Simulation summary

SnSi$_{2}$Ge$_{3}$N$_{8}$ in Pm, monoclinic; PET-OMat-S+D3(BJ) (machine-learned potential); atomic volume: 12 A^3/atom
Eu$_{2}$STe in P4/mmm, tetragonal; PET-OMat-S (machine-learned potential); atomic volume: 31 A^3/atom
nantokite (CuCl); GGA-PBE; atomic volume: 20 A^3/atom [expt.: volume = 19.90 Å³/atom (diffraction)]
NbZrS$_{2}$Te$_{2}$ in P2/m, monoclinic; rev-vdW-DF2; atomic volume: 24 A^3/atom
vacancy-ordered double perovskite Cs$_{2}$HfCl$_{6}$; PET-MAD-S 1.6 (machine-learned potential); atomic volume: 32 A^3/atom
LiInAg$_{6}$O$_{4}$ in R$\bar{3}$m, rhombohedral; MACE-MPA-0 (machine-learned potential); atomic volume: 19 A^3/atom
Li$_{3}$Ag$_{2}$ in P4/mmm, tetragonal; PET-OMAD-S (machine-learned potential); atomic volume: 16 A^3/atom
B20 PtAl in P2$_{1}$3, cubic; EAM (force field); atomic volume: 15 A^3/atom
α-PbO2-type GeO$_{2}$; GGA-PBE; atomic volume: 10 A^3/atom [expt.: GeO2 (P42/mnm): volume = 9.26 Å³/atom (diffraction)]
Cu$_{3}$Sn in Pmmn, orthorhombic; GGA-PBE; atomic volume: 15 A^3/atom [expt.: volume = 14.05 Å³/atom (diffraction)]
BaCaTiRuO$_{6}$ in Pmmm, orthorhombic; MACE-MPA-0 (machine-learned potential); atomic volume: 13 A^3/atom
AcN in P63mc; GGA-PBEsol; atomic volume: 24 A^3/atom
AuYS$_{2}$ in P3m1, trigonal; GGA-PBE; atomic volume: 25 A^3/atom
LiCaN in Pnma, orthorhombic; GGA-PBEsol; atomic volume: 14 A^3/atom
Cd$_{3}$Zn$_{2}$S$_{3}$Te$_{2}$ in P1, triclinic; Stillinger-Weber (force field); atomic volume: 26 A^3/atom
Y$_{2}$ScInN$_{4}$ in R3m, rhombohedral; GGA-PBE; atomic volume: 13 A^3/atom
Nb$_{2}$O$_{5}$ in Pmmn, orthorhombic; SevenNet-0 (machine-learned potential); atomic volume: 15 A^3/atom [expt.: Nb2O5 (C2/c): volume = 11.91 Å³/atom (diffraction)]
ScCoTe in F$\bar{4}$3m, cubic; PET-OMat-S (machine-learned potential); atomic volume: 19 A^3/atom
NbTe$_{4}$ in P4/mcc, tetragonal; r²SCAN; atomic volume: 30 A^3/atom [expt.: volume = 28.88 Å³/atom (diffraction)]
InP; GGA-PBE; atomic volume: 26 A^3/atom [expt.: volume = 25.27 Å³/atom (diffraction)]
SiO$_{2}$ in Cc, monoclinic; MACE-MPA-0 (machine-learned potential); atomic volume: 16 A^3/atom [expt.: volume = 14.65 Å³/atom (diffraction)]
In$_{5}$PAs$_{4}$ in R3m, rhombohedral; GGA-PBEsol; atomic volume: 28 A^3/atom
PbGeC$_{2}$ in P3m1, trigonal; GGA-PBE; atomic volume: 15 A^3/atom
Au$_{3}$Bi in Pmmn, orthorhombic; GGA-PBEsol; atomic volume: 20 A^3/atom
Pb2TeS in R-3m; PET-MAD-S 1.6 (machine-learned potential); atomic volume: 31 A^3/atom
Cs$_{2}$Ag$_{2}$I$_{3}$Cl$_{3}$ in Fmm2, orthorhombic; GGA-PBE; atomic volume: 38 A^3/atom
Sn3Se4S2 in P-1; PBE+D3(BJ); atomic volume: 24 A^3/atom
InGa$_{3}$PSb$_{3}$ in Cm, monoclinic; MACE-MPA-0 (machine-learned potential); atomic volume: 29 A^3/atom
Se$_{2}$S in C2, monoclinic; MACE-MPA-0+D3(BJ) (machine-learned potential) (remark: doubtful: it relaxed to a cell whose proportions differ from the given one's by over 8%); atomic volume: 28 A^3/atom
BiBr in C2/m, monoclinic; r2SCAN+D3(BJ); atomic volume: 35 A^3/atom
Ti$_{4}$Ni$_{4}$PtGeSi$_{2}$ in Pm, monoclinic; r²SCAN; atomic volume: 14 A^3/atom
Mg2SSe in P3m1; GGA-PBE; atomic volume: 25 A^3/atom